HfSnO4 in Cmmm, orthorhombic / HSE / calculated band gap Eg 4.11 eV
BiAsO4 in I41/amd, tetragonal / HSE / calculated band gap Eg 4.86 eV
BaPdGa2Ge in I4mm / r²SCAN / calculated band gap Eg 0.00 eV
CoAl2O4 in Fd-3m / r2SCAN+rVV10 / calculated band gap Eg 2.28 eV; vs expt.: CoAl2O4 (Fd-3m): band gap = 3.9 eV (powder, nanostructure, diffuse reflectance)
cubic perovskite BaZrO3 / r²SCAN / calculated band gap Eg 3.72 eV; vs expt.: band gap = 5.0 eV (perovskite, powder, optical spectroscopy)
Ti3Co5B2 in P4/mbm, tetragonal / r²SCAN / calculated band gap Eg 0.00 eV
Zr2TiSnO8 in P2, monoclinic / HSE / calculated band gap Eg 4.62 eV
CsNa2F3 in Immm, orthorhombic / HSE / calculated band gap Eg 7.86 eV